Relaxed structures from a DFT study of Ca on Ge's site in GeSi (F-43m)

They can include metastable forms and reference structures, such as a clean host or a free molecule. Learned potentials proposed many of the starting structures, and made any amorphous part.

A periodic cell (CaGe26Si27, charge +2), relaxed in r2SCAN with forces of up to 0.10 eV/Å left:
54
Lattice="-8.3202 0 8.3202 0 8.3202 8.3202 -8.3202 8.3202 0" pbc="T T T"
Ca -7.864 8.317 0.999
Si -9.663 9.639 4.043
Si -4.177 4.143 4.071
Si -6.95 6.971 4.095
Ge -2.766 2.723 5.389
Ge -5.56 5.544 5.442
Ge -11.095 5.552 5.549
Ge -8.312 8.327 5.517
Ge -0.105 5.519 5.555
Ge -5.529 11.091 5.584
Ge -2.649 8.25 5.698
Si -7.001 4.205 6.81
Si -12.431 9.631 6.782
Si -9.701 6.946 6.899
Si -4.207 6.876 6.915
Si -6.94 9.696 6.925
Si -9.774 12.378 6.889
Ge -5.614 2.693 7.993
Ge -2.982 5.312 8.252
Ge -8.326 5.553 8.279
Ge -11.088 8.332 8.277
Ge -5.568 8.284 8.291
Ge -8.348 11.074 8.296
Si -4.171 9.684 9.64
Si -9.709 4.168 9.651
Si -6.959 6.924 9.679
Si -12.471 6.961 9.661
Si -9.719 9.696 9.69
Si -6.958 12.476 9.652
Si -10.032 14.885 9.724
Si -12.707 12.234 9.838
Si -14.487 10.431 10.2
Ge -11.111 5.544 11.042
Ge -2.812 8.276 11.016
Ge -5.56 11.089 11.012
Ge -8.291 2.846 11.067
Ge -5.62 5.543 11.1
Ge -8.346 8.296 11.064
Ge -11.072 11.043 11.146
Ge -8.35 13.825 11.082
Ge -13.688 8.368 11.197
Si -9.734 6.916 12.448
Si -6.956 9.717 12.395
Si -12.485 15.193 12.449
Si -15.26 12.489 12.546
Si -9.712 12.459 12.505
Si -12.33 9.673 12.666
Ge -5.594 8.317 13.769
Ge -8.357 11.012 13.86
Si -15.281 15.21 15.103
Si -12.443 12.466 15.264
Si -9.475 9.524 15.403
Ge -11.032 11.028 16.614
Ge -13.913 13.916 16.616

A periodic cell (CaGe26Si27, charge +2), relaxed in r2SCAN with forces of up to 0.13 eV/Å left:
54
Lattice="-8.3202 0 8.3202 0 8.3202 8.3202 -8.3202 8.3202 0" pbc="T T T"
Ca -7.902 8.344 1.079
Si -9.634 9.626 4.026
Si -4.156 4.13 4.06
Si -6.935 6.959 4.084
Ge -2.744 2.708 5.371
Ge -5.542 5.532 5.427
Ge -8.293 8.313 5.513
Ge -11.075 5.547 5.556
Ge -0.088 5.524 5.574
Ge -5.507 11.09 5.595
Ge -2.633 8.236 5.702
Si -6.981 4.202 6.805
Si -12.404 9.619 6.771
Si -9.68 6.94 6.903
Si -4.192 6.854 6.912
Si -6.92 9.682 6.919
Si -9.761 12.358 6.881
Ge -5.597 2.678 7.971
Ge -2.995 5.261 8.247
Ge -8.3 5.549 8.281
Ge -11.068 8.328 8.281
Ge -5.549 8.271 8.284
Ge -8.327 11.062 8.288
Si -4.149 9.667 9.632
Si -6.941 12.466 9.647
Si -9.68 4.162 9.656
Si -6.937 6.917 9.682
Si -12.452 6.953 9.662
Si -9.696 9.689 9.691
Si -10.02 14.861 9.682
Si -12.699 12.213 9.864
Si -14.452 10.429 10.185
Ge -11.089 5.538 11.041
Ge -2.792 8.255 11.005
Ge -5.537 11.079 10.999
Ge -8.249 2.861 11.082
Ge -5.602 5.542 11.112
Ge -8.326 8.288 11.065
Ge -8.343 13.812 11.069
Ge -13.664 8.364 11.196
Ge -11.046 11.031 11.156
Si -6.929 9.71 12.388
Si -9.714 6.907 12.45
Si -9.692 12.456 12.508
Si -12.463 15.187 12.455
Si -15.237 12.501 12.572
Si -12.311 9.667 12.676
Ge -5.579 8.308 13.77
Ge -8.333 11.003 13.853
Si -15.297 15.249 15.137
Si -12.421 12.464 15.273
Si -9.444 9.505 15.397
Ge -11.005 11.021 16.621
Ge -13.908 13.924 16.616

A periodic cell (CaGe63Si64, charge +1, atomic moments summing to 0.5 μB), relaxed in r2SCAN with forces of up to 0.12 eV/Å left:
128
Lattice="-11.0936 0 11.0936 0 11.0936 11.0936 -11.0936 11.0936 0" pbc="T T T"
Ge -8.214 8.207 0.067
Ge -2.746 2.737 0.203
Ge -5.563 2.755 2.813
Ge -2.773 5.552 2.802
Ge -11.073 8.328 2.75
Ge -5.533 8.279 2.764
Ge -13.838 11.063 2.799
Ge -11.048 13.833 2.785
Si -4.157 4.147 4.175
Si -6.926 6.914 4.162
Si -9.695 9.7 4.155
Si -12.471 12.479 4.173
Ge -13.847 8.305 5.547
Ge -8.316 8.305 5.542
Ge -16.634 11.09 5.548
Ge -11.087 11.077 5.543
Ge -5.601 11.061 5.465
Ge -8.318 13.845 5.538
Ge -11.101 16.616 5.542
Ge -8.331 2.762 5.579
Ge -5.546 5.531 5.556
Ge -2.779 8.317 5.57
Ge -13.869 13.851 5.558
Si -9.707 6.924 6.919
Si -4.162 6.921 6.946
Si -12.473 9.699 6.934
Si -6.933 9.696 6.916
Si -15.254 12.467 6.945
Si -9.706 12.467 6.93
Si -12.482 15.24 6.939
Si -6.932 4.15 6.95
Ge -2.882 11.094 8.247
Ge -11.103 2.87 8.26
Ge -13.833 5.549 8.286
Ge -8.325 5.542 8.318
Ge -11.088 8.306 8.312
Ge -5.552 8.313 8.316
Ge -19.397 11.083 8.332
Ge -13.863 11.078 8.321
Ge -8.319 11.074 8.307
Ge -5.568 13.826 8.291
Ge -16.644 13.851 8.331
Ge -11.091 13.851 8.317
Ge -13.869 16.623 8.324
Ge -8.323 16.622 8.315
Ge -11.092 19.37 8.306
Si -9.699 4.159 9.725
Si -12.476 6.931 9.7
Si -6.941 6.933 9.705
Si -15.247 9.694 9.705
Si -9.705 9.695 9.697
Si -4.169 9.694 9.718
Si -18.031 12.476 9.733
Si -12.479 12.469 9.703
Si -6.945 12.462 9.7
Si -15.255 15.241 9.712
Si -9.704 15.233 9.704
Si -12.485 18.006 9.716
Ge -11.096 5.548 11.095
Ge -5.556 5.538 11.083
Ge -13.865 8.303 11.092
Ge -8.325 8.314 11.095
Ge -16.636 11.073 11.092
Ge -11.092 11.079 11.084
Ge -5.555 11.085 11.096
Ge -19.46 13.818 11.127
Ge -13.865 13.852 11.091
Ge -8.316 13.851 11.093
Ge -11.084 16.623 11.089
Ge -13.84 19.425 11.107
Si -20.936 12.375 12.404
Si -15.247 6.894 12.457
Si -9.709 6.93 12.484
Si -18.008 9.701 12.502
Si -12.48 9.699 12.47
Si -6.938 9.701 12.481
Si -15.256 12.47 12.475
Si -9.712 12.469 12.472
Si -18.046 15.242 12.466
Si -12.478 15.242 12.471
Si -6.898 15.223 12.459
Si -15.264 18.018 12.469
Si -9.693 17.977 12.501
Si -12.437 20.815 12.483
Si -12.431 4.186 12.551
Si -4.193 12.425 12.553
Ge -19.47 11.1 13.81
Ge -16.658 13.855 13.847
Ge -13.866 16.638 13.844
Ge -11.103 8.313 13.866
Ge -5.543 8.318 13.861
Ge -13.871 11.076 13.857
Ge -8.325 11.089 13.864
Ge -11.092 13.856 13.859
Ge -19.418 16.63 13.865
Ge -8.279 16.598 13.861
Si -15.252 9.681 15.237
Si -9.71 9.7 15.242
Si -18.069 12.461 15.199
Si -12.491 12.475 15.235
Si -15.265 15.249 15.226
Si -9.687 15.231 15.237
Si -18.024 18.016 15.243
Si -12.478 18.038 15.212
Si -12.477 6.939 15.274
Si -6.957 12.464 15.277
Si -20.791 15.243 15.261
Si -15.249 20.769 15.268
Ge -8.328 8.31 16.626
Ge -11.101 11.092 16.621
Ge -13.877 13.866 16.616
Ge -16.638 16.631 16.631
Ge -11.064 16.672 16.56
Si -15.333 12.46 17.926
Si -12.465 15.314 17.925
Si -12.465 9.719 18.03
Si -9.733 12.452 18.043
Si -18.029 15.243 18.012
Si -20.792 17.992 17.995
Si -15.252 18.018 18.017
Si -18.02 20.772 18.008
Ge -16.636 19.404 19.412
Si -13.288 13.277 20.155
Si -15.129 15.116 20.733
Si -20.562 20.523 20.708
Si -17.963 17.947 20.781
Ca -11.46 11.378 21.277
Ge -16.574 16.557 22.141

A periodic cell (CaGe26Si27, charge +1, atomic moments summing to 0.5 μB), relaxed in r2SCAN with forces of up to 0.13 eV/Å left:
54
Lattice="-8.3202 0 8.3202 0 8.3202 8.3202 -8.3202 8.3202 0" pbc="T T T"
Ge -2.663 2.635 0.027
Ge -0.064 2.639 2.642
Ge -5.55 2.891 2.713
Ge -8.332 5.583 2.784
Ge -3.018 0.034 2.991
Si -4.159 4.251 4.133
Si -6.922 7.003 4.112
Si -9.752 9.72 4.183
Ge -2.739 2.903 5.53
Ge -5.541 5.626 5.516
Ge -8.332 8.328 5.526
Ge -5.596 0.348 5.568
Ge -8.341 2.782 5.588
Si -6.914 4.211 6.881
Si -9.699 6.937 6.914
Si -4.135 7.006 6.893
Si -6.921 9.714 6.892
Si -9.632 12.581 6.931
Si -12.403 9.848 6.969
Ca -8.134 15.453 8.088
Ge -13.703 5.502 8.236
Ge -5.618 2.785 8.308
Ge -8.322 5.535 8.294
Ge -2.804 5.595 8.312
Ge -11.073 8.345 8.28
Ge -5.553 8.329 8.3
Ge -8.297 11.112 8.272
Si -15.437 9.597 9.448
Si -6.952 12.572 9.613
Si -9.719 4.164 9.688
Si -6.938 6.936 9.669
Si -12.473 6.993 9.67
Si -9.693 9.746 9.666
Si -4.203 9.719 9.716
Si -12.488 12.451 9.674
Si -10.057 15.193 10.052
Ge -5.606 5.47 11.024
Ge -8.307 8.342 11.042
Ge -13.928 8.404 10.975
Ge -11.079 5.591 11.051
Ge -11.093 11.09 11.066
Si -15.277 12.302 12.337
Si -9.697 6.994 12.445
Si -12.456 9.66 12.431
Si -6.996 9.844 12.374
Si -9.695 12.45 12.46
Si -12.71 15.051 12.686
Ge -8.253 5.508 13.671
Ge -13.833 11.051 13.81
Ge -10.995 8.408 13.904
Ge -11.049 13.79 13.897
Si -14.502 14.816 14.482
Si -12.361 12.306 15.253
Si -9.455 9.594 15.413

A periodic cell (CaGe63Si64, charge +1, atomic moments summing to 0.5 μB), relaxed in r2SCAN with forces of up to 0.14 eV/Å left:
128
Lattice="-11.0936 0 11.0936 0 11.0936 11.0936 -11.0936 11.0936 0" pbc="T T T"
Ge -0.009 2.727 2.717
Ge -5.566 2.772 2.797
Ge -2.776 5.545 2.775
Ge -8.312 5.582 2.761
Ge -11.104 8.308 2.814
Ge -2.899 0.096 2.898
Si -4.164 4.163 4.163
Si -6.927 6.954 4.16
Si -9.7 9.729 4.153
Si -12.477 12.507 4.194
Ge -8.314 2.804 5.522
Ge -5.544 5.554 5.544
Ge -13.857 8.306 5.55
Ge -8.32 8.332 5.541
Ge -8.316 13.84 5.523
Ge -11.115 16.553 5.485
Ge -2.801 2.773 5.569
Ge -11.083 5.529 5.563
Ge -11.1 11.087 5.55
Si -6.933 4.176 6.931
Si -9.705 6.945 6.927
Si -4.16 6.955 6.927
Si -12.483 9.703 6.937
Si -6.929 9.716 6.928
Si -15.277 12.459 6.941
Si -9.705 12.475 6.927
Si -12.493 15.246 6.943
Ge -8.322 0.226 8.318
Ge -5.521 2.808 8.314
Ge -13.865 5.537 8.328
Ge -8.313 5.567 8.313
Ge -2.758 5.588 8.315
Ge -16.615 8.282 8.343
Ge -11.093 8.318 8.32
Ge -5.538 8.336 8.319
Ge -13.869 11.089 8.32
Ge -8.318 11.093 8.318
Ge -11.095 13.856 8.315
Ge -8.304 16.6 8.303
Ge -11.125 2.779 8.354
Si -9.7 4.178 9.689
Si -12.478 6.931 9.705
Si -6.926 6.947 9.704
Si -15.242 9.699 9.707
Si -9.703 9.705 9.702
Si -4.148 9.735 9.697
Si -12.475 12.471 9.703
Si -6.927 12.477 9.702
Si -9.698 15.235 9.697
Si -15.227 15.28 9.706
Si -12.444 18.05 9.728
Si -17.977 12.556 9.753
Ca -10.869 21.12 10.874
Ge -13.801 2.714 11.087
Ge -8.36 2.782 11.11
Ge -11.092 5.544 11.091
Ge -5.56 5.533 11.083
Ge -19.291 8.251 11.067
Ge -13.862 8.311 11.095
Ge -8.319 8.319 11.092
Ge -2.805 8.322 11.105
Ge -16.625 11.091 11.085
Ge -11.092 11.083 11.091
Ge -5.548 11.09 11.096
Ge -13.86 13.862 11.08
Ge -8.315 13.857 11.093
Ge -11.085 16.62 11.084
Ge -5.484 16.551 11.111
Si -20.924 12.424 12.338
Si -9.726 18.043 12.448
Si -12.487 4.16 12.478
Si -15.25 6.922 12.473
Si -9.707 6.932 12.474
Si -18.018 9.728 12.478
Si -12.482 9.706 12.48
Si -6.935 9.705 12.479
Si -15.249 12.485 12.474
Si -9.703 12.471 12.474
Si -4.188 12.508 12.471
Si -18.039 15.249 12.487
Si -12.476 15.24 12.476
Si -6.941 15.246 12.49
Si -15.269 17.987 12.489
Si -12.793 20.675 12.809
Ge -19.47 11.128 13.799
Ge -8.33 5.54 13.862
Ge -16.632 8.318 13.855
Ge -11.096 8.312 13.86
Ge -5.55 8.309 13.857
Ge -13.864 11.097 13.863
Ge -8.318 11.089 13.867
Ge -16.647 13.857 13.861
Ge -11.08 13.863 13.859
Ge -13.862 16.618 13.863
Si -12.475 6.924 15.248
Si -15.248 9.709 15.246
Si -9.708 9.7 15.239
Si -18.034 12.453 15.226
Si -12.476 12.486 15.247
Si -20.8 15.194 15.203
Si -9.706 15.278 15.229
Si -18.025 18.013 15.245
Si -6.939 12.46 15.274
Si -15.257 15.237 15.256
Si -12.485 17.981 15.275
Si -15.315 20.769 15.316
Ge -13.856 8.32 16.633
Ge -8.347 8.282 16.612
Ge -16.633 11.092 16.632
Ge -11.086 11.09 16.623
Ge -13.863 13.858 16.645
Ge -16.639 16.629 16.637
Ge -16.704 22.145 16.704
Si -20.798 17.91 17.937
Si -12.481 9.732 18.017
Si -15.225 12.45 18.032
Si -9.759 12.557 17.976
Si -18.012 15.215 18.012
Si -12.486 15.25 18.036
Si -15.246 18.013 18.024
Si -18.136 20.716 18.134
Ge -11.064 8.258 19.289
Ge -16.615 13.839 19.406
Ge -13.793 11.136 19.471
Si -20.073 20.277 20.075
Si -15.2 15.19 20.801
Si -17.938 17.909 20.797
Si -12.302 12.401 20.937

A periodic cell (CaGe26Si27, charge +1, atomic moments summing to 0.5 μB), relaxed in r2SCAN with forces of up to 0.15 eV/Å left:
54
Lattice="-8.3202 0 8.3202 0 8.3202 8.3202 -8.3202 8.3202 0" pbc="T T T"
Ca -8.057 8.526 1.081
Si -4.2 4.137 4.042
Si -9.689 9.641 4.02
Si -6.981 6.954 4.061
Ge -2.792 2.722 5.371
Ge -5.586 5.537 5.414
Ge -8.336 8.315 5.487
Ge -0.099 5.577 5.609
Ge -2.687 8.261 5.645
Si -7.016 4.193 6.79
Si -12.468 9.627 6.758
Si -9.732 6.936 6.869
Si -4.218 6.869 6.881
Si -6.951 9.692 6.881
Si -9.795 12.384 6.867
Ge -5.641 2.681 7.993
Ge -3.014 5.293 8.233
Ge -8.348 5.546 8.252
Ge -11.116 8.323 8.252
Ge -5.584 8.276 8.255
Ge -8.359 11.062 8.257
Si -9.733 4.162 9.632
Si -12.496 6.942 9.64
Si -4.187 9.683 9.606
Si -6.967 12.468 9.617
Si -6.973 6.917 9.653
Si -9.724 9.681 9.655
Si -10.03 14.888 9.654
Si -12.752 12.206 9.82
Si -14.479 10.48 10.252
Ge -11.121 5.543 11.028
Ge -8.358 8.285 11.044
Ge -2.826 8.264 10.981
Ge -5.579 11.073 10.982
Ge -8.365 13.814 11.028
Ge -8.308 2.903 11.107
Ge -5.636 5.544 11.087
Ge -13.735 8.345 11.144
Ge -11.08 11.029 11.097
Si -9.743 6.909 12.442
Si -6.965 9.705 12.38
Si -12.512 15.205 12.431
Si -9.735 12.463 12.458
Si -12.371 9.667 12.599
Si -15.294 12.545 12.578
Ge -5.628 8.287 13.765
Ge -8.373 11.022 13.808
Ge -11.119 13.856 13.829
Ge -13.863 11.088 13.856
Si -12.476 12.472 15.241
Si -15.373 15.341 15.243
Si -9.51 9.545 15.341
Ge -11.054 11.027 16.566
Ge -13.932 13.908 16.572

A periodic cell (CaGe63Si64, charge +1, atomic moments summing to 0.5 μB), relaxed in r2SCAN with forces of up to 0.14 eV/Å left:
128
Lattice="-11.0936 0 11.0936 0 11.0936 11.0936 -11.0936 11.0936 0" pbc="T T T"
Ge -5.54 5.543 0.003
Ca -10.765 11.37 0.923
Si -4.159 4.158 4.141
Si -6.928 6.924 4.142
Si -12.453 12.456 4.144
Si -9.719 9.717 4.164
Ge -5.553 0.006 5.549
Ge -2.763 2.769 5.514
Ge -5.545 5.537 5.538
Ge -8.308 8.316 5.527
Ge -11.082 5.526 5.557
Ge -13.858 8.319 5.556
Ge -2.777 8.312 5.551
Ge -11.086 11.095 5.565
Ge -5.495 11.072 5.622
Ge -8.309 13.873 5.567
Ge -11.115 16.68 5.618
Si -6.934 4.153 6.919
Si -9.705 6.944 6.918
Si -4.165 6.921 6.929
Si -12.475 9.704 6.944
Si -6.935 9.691 6.946
Si -15.23 12.473 6.913
Si -9.695 12.482 6.947
Si -12.493 15.238 6.941
Ge -5.533 2.761 8.286
Ge -2.803 5.514 8.318
Ge -8.317 5.554 8.297
Ge -16.641 8.322 8.322
Ge -11.085 8.315 8.322
Ge -5.554 8.293 8.323
Ge -0.016 8.342 8.344
Ge -13.861 11.093 8.322
Ge -8.315 11.084 8.329
Ge -11.09 13.864 8.324
Ge -5.53 13.863 8.333
Ge -8.319 16.645 8.334
Si -9.759 4.191 9.638
Si -17.996 12.43 9.64
Si -12.482 6.934 9.701
Si -6.936 6.91 9.72
Si -15.246 9.703 9.705
Si -9.705 9.703 9.712
Si -4.176 9.714 9.684
Si -12.474 12.478 9.709
Si -6.927 12.476 9.708
Si -15.278 15.232 9.716
Si -9.706 15.25 9.713
Si -12.485 17.985 9.683
Ge -8.344 2.75 10.9
Ge -2.876 8.214 11.018
Ge -11.093 5.554 11.092
Ge -13.863 8.317 11.095
Ge -8.32 8.309 11.093
Ge -16.63 11.089 11.09
Ge -11.093 11.087 11.097
Ge -5.547 11.082 11.094
Ge -13.869 13.857 11.092
Ge -8.318 13.858 11.092
Ge -16.693 16.575 11.118
Ge -11.1 16.63 11.098
Si -4.15 12.489 12.445
Si -12.493 4.162 12.453
Si -15.251 6.934 12.48
Si -9.712 6.938 12.484
Si -18.017 9.696 12.462
Si -12.479 9.703 12.484
Si -6.939 9.703 12.478
Si -15.243 12.469 12.483
Si -9.705 12.476 12.479
Si -18.122 15.151 12.52
Si -12.482 15.239 12.482
Si -6.927 15.245 12.472
Si -15.313 17.958 12.496
Si -9.695 18.011 12.467
Si -12.732 20.501 12.596
Si -20.016 13.25 13.108
Ge -2.788 11.094 13.849
Ge -11.088 2.872 13.921
Ge -13.86 5.548 13.865
Ge -8.347 5.55 13.886
Ge -16.634 8.32 13.869
Ge -11.098 8.315 13.873
Ge -5.549 8.32 13.863
Ge -19.31 11.085 13.937
Ge -13.868 11.079 13.874
Ge -8.321 11.088 13.865
Ge -16.624 13.837 13.885
Ge -11.094 13.855 13.867
Ge -5.538 13.857 13.853
Ge -13.861 16.632 13.87
Ge -8.315 16.624 13.86
Ge -11.086 19.367 13.886
Si -6.931 12.477 15.242
Si -9.705 15.245 15.246
Si -12.479 6.931 15.265
Si -15.254 9.703 15.267
Si -9.712 9.707 15.252
Si -17.953 12.468 15.343
Si -12.481 12.471 15.254
Si -15.25 15.248 15.259
Si -20.809 15.318 15.343
Si -18.028 18.025 15.253
Si -12.483 17.994 15.289
Si -15.26 20.781 15.27
Ge -8.332 8.316 16.637
Ge -11.099 11.084 16.643
Ge -13.869 13.851 16.644
Ge -8.318 13.859 16.63
Ge -16.64 16.641 16.639
Si -12.493 9.707 18.031
Si -9.717 12.488 18.016
Si -12.486 15.247 18.017
Si -18.013 15.256 18.045
Si -15.254 18.022 18.031
Si -18.033 20.78 18.019
Si -15.21 12.467 18.077
Si -20.799 18.051 18.065
Ge -8.355 11.073 19.395
Ge -11.143 13.839 19.405
Ge -13.863 16.634 19.411
Ge -13.809 11.109 19.468
Si -15.239 15.251 20.808
Si -18.016 18.023 20.804
Si -20.848 20.826 20.813
Si -12.337 12.373 20.88
Ge -13.822 13.829 22.134
Ge -19.436 19.427 22.164

A periodic cell (CaGe26Si27, charge +2), relaxed in HSE06:
54
Lattice="-8.3202 0 8.3202 0 8.3202 8.3202 -8.3202 8.3202 0" pbc="T T T"
Ge -5.555 2.861 2.765
Ge -2.877 0.165 2.855
Ge -8.323 5.528 2.869
Si -6.933 7.018 4.143
Si -4.169 4.253 4.153
Si -9.693 9.778 4.205
Ge -5.48 0.179 5.462
Ge -2.777 2.872 5.543
Ge -5.55 5.624 5.534
Ge -8.304 2.752 5.621
Ge -11.071 5.531 5.572
Ge -8.337 8.339 5.551
Si -6.928 4.232 6.9
Si -9.708 6.958 6.936
Si -4.16 7.026 6.91
Si -6.938 9.731 6.916
Si -12.434 9.785 6.957
Si -9.675 12.537 6.964
Ge -11.018 2.744 8.342
Ge -5.634 2.762 8.272
Ge -13.77 5.524 8.318
Ge -2.881 5.547 8.31
Ge -8.332 5.559 8.311
Ge -11.091 8.34 8.308
Ge -5.57 8.341 8.316
Ge -8.329 11.091 8.311
Ca -8.334 15.472 8.291
Si -15.471 9.691 9.493
Si -9.741 4.229 9.714
Si -12.5 7.017 9.71
Si -6.957 6.961 9.685
Si -9.724 9.734 9.704
Si -4.219 9.778 9.667
Si -12.549 12.415 9.721
Si -6.976 12.522 9.664
Si -10.217 14.926 10.219
Ge -8.372 2.755 11.008
Ge -13.974 8.422 10.988
Ge -5.593 5.539 11.051
Ge -11.107 5.622 11.091
Ge -8.326 8.342 11.072
Ge -11.12 11.076 11.103
Si -6.978 9.784 12.422
Si -15.244 12.409 12.406
Si -9.73 7.023 12.481
Si -12.493 9.668 12.468
Si -9.732 12.409 12.535
Si -12.499 15.176 12.483
Ge -8.326 5.542 13.754
Ge -13.861 11.075 13.84
Ge -11.004 8.43 13.956
Si -14.731 14.913 14.728
Si -12.422 12.401 15.23
Si -9.487 9.668 15.469

A periodic cell (CaGe26Si27, charge +1, net moment 1 μB), relaxed in HSE06 with forces of up to 0.10 eV/Å left:
54
Lattice="-8.3202 0 8.3202 0 8.3202 8.3202 -8.3202 8.3202 0" pbc="T T T"
Ge -5.562 2.872 2.759
Ge -2.878 0.181 2.854
Ge -8.331 5.54 2.871
Si -6.925 7.02 4.142
Si -4.17 4.256 4.153
Si -9.69 9.789 4.199
Ge -5.485 0.2 5.467
Ge -2.773 2.878 5.549
Ge -5.562 5.614 5.545
Ge -8.337 8.341 5.55
Ge -8.336 2.733 5.632
Ge -11.076 5.527 5.569
Si -6.933 4.2 6.909
Si -9.708 6.953 6.935
Si -4.158 7.024 6.904
Si -6.938 9.739 6.917
Si -12.44 9.798 6.964
Si -9.676 12.557 6.962
Ge -11.008 2.724 8.312
Ge -5.648 2.738 8.311
Ge -13.765 5.533 8.312
Ge -8.33 5.549 8.313
Ge -2.885 5.549 8.316
Ge -11.092 8.342 8.308
Ge -5.569 8.342 8.315
Ge -8.329 11.106 8.311
Ca -8.318 15.494 8.293
Si -15.477 9.602 9.484
Si -9.732 4.197 9.71
Si -12.5 7.019 9.718
Si -6.953 6.955 9.689
Si -9.724 9.742 9.705
Si -4.217 9.79 9.664
Si -12.55 12.413 9.702
Si -6.977 12.548 9.665
Si -10.211 14.964 10.205
Ge -8.337 2.727 10.993
Ge -13.957 8.442 11.005
Ge -5.589 5.528 11.057
Ge -11.097 5.611 11.081
Ge -8.325 8.344 11.073
Ge -11.12 11.089 11.105
Si -6.983 9.798 12.425
Si -15.266 12.402 12.405
Si -9.737 7.024 12.482
Si -12.489 9.674 12.472
Si -9.715 12.413 12.534
Si -12.506 15.19 12.487
Ge -8.321 5.544 13.746
Ge -13.858 11.087 13.84
Ge -11.019 8.447 13.942
Si -14.73 14.934 14.721
Si -12.423 12.402 15.248
Si -9.489 9.595 15.469

A periodic cell (CaGe26Si27, charge +2), relaxed in DD-RSH-CAM:
54
Lattice="-8.3202 0 8.3202 0 8.3202 8.3202 -8.3202 8.3202 0" pbc="T T T"
Ge -5.556 2.864 2.764
Ge -2.879 0.173 2.857
Ge -8.322 5.528 2.871
Si -6.93 7.021 4.14
Si -4.169 4.253 4.153
Si -9.69 9.781 4.207
Ge -5.478 0.187 5.461
Ge -2.775 2.876 5.546
Ge -5.55 5.626 5.533
Ge -8.308 2.746 5.63
Ge -11.071 5.531 5.573
Ge -8.336 8.338 5.551
Si -6.927 4.232 6.899
Si -9.708 6.958 6.937
Si -4.157 7.03 6.906
Si -6.937 9.732 6.915
Si -12.432 9.789 6.96
Si -9.672 12.544 6.966
Ge -11.009 2.737 8.339
Ge -5.642 2.756 8.274
Ge -13.767 5.524 8.319
Ge -2.884 5.549 8.309
Ge -8.332 5.557 8.311
Ge -11.092 8.339 8.309
Ge -5.57 8.341 8.314
Ge -8.33 11.091 8.311
Ca -8.332 15.458 8.292
Si -15.486 9.674 9.477
Si -9.742 4.229 9.715
Si -12.503 7.021 9.713
Si -6.958 6.961 9.685
Si -9.726 9.735 9.705
Si -4.22 9.782 9.664
Si -12.552 12.413 9.718
Si -6.978 12.527 9.662
Si -10.221 14.925 10.224
Ge -8.37 2.749 11
Ge -13.981 8.432 10.981
Ge -5.593 5.539 11.05
Ge -11.108 5.624 11.092
Ge -8.327 8.342 11.072
Ge -11.122 11.077 11.105
Si -6.981 9.787 12.421
Si -15.247 12.406 12.403
Si -9.733 7.028 12.484
Si -12.493 9.663 12.468
Si -9.729 12.407 12.538
Si -12.5 15.179 12.484
Ge -8.327 5.543 13.75
Ge -13.859 11.075 13.839
Ge -10.996 8.441 13.963
Si -14.726 14.911 14.724
Si -12.419 12.398 15.232
Si -9.47 9.65 15.486

A periodic cell (CaGe26Si27, charge +1, net moment 1 μB), relaxed in DD-RSH-CAM:
54
Lattice="-8.3202 0 8.3202 0 8.3202 8.3202 -8.3202 8.3202 0" pbc="T T T"
Ge -5.564 2.874 2.757
Ge -2.879 0.188 2.856
Ge -8.33 5.54 2.873
Si -6.922 7.024 4.138
Si -4.17 4.256 4.153
Si -9.687 9.793 4.201
Ge -5.484 0.208 5.467
Ge -5.561 5.617 5.544
Ge -8.336 8.341 5.55
Ge -8.339 2.727 5.64
Ge -2.771 2.882 5.551
Ge -11.076 5.527 5.568
Si -6.932 4.2 6.907
Si -9.708 6.953 6.936
Si -4.155 7.028 6.901
Si -6.937 9.74 6.916
Si -12.438 9.802 6.967
Si -9.674 12.563 6.964
Ge -11 2.717 8.309
Ge -5.655 2.732 8.313
Ge -13.762 5.533 8.314
Ge -8.33 5.546 8.313
Ge -2.887 5.55 8.316
Ge -11.092 8.341 8.309
Ge -5.569 8.342 8.314
Ge -8.329 11.105 8.311
Ca -8.317 15.475 8.293
Si -15.494 9.588 9.467
Si -9.734 4.197 9.711
Si -12.504 7.023 9.721
Si -6.954 6.955 9.689
Si -9.725 9.743 9.706
Si -4.219 9.794 9.661
Si -12.553 12.41 9.7
Si -6.979 12.552 9.663
Si -10.215 14.962 10.21
Ge -8.335 2.72 10.985
Ge -13.965 8.452 10.998
Ge -5.589 5.528 11.057
Ge -11.097 5.614 11.081
Ge -8.326 8.343 11.073
Ge -11.122 11.089 11.107
Si -6.986 9.801 12.424
Si -15.268 12.399 12.402
Si -9.74 7.028 12.485
Si -12.489 9.669 12.473
Si -9.713 12.41 12.537
Si -12.506 15.194 12.488
Ge -8.321 5.544 13.743
Ge -13.857 11.087 13.839
Ge -11.011 8.457 13.95
Si -14.725 14.931 14.717
Si -12.419 12.399 15.25
Si -9.472 9.581 15.486
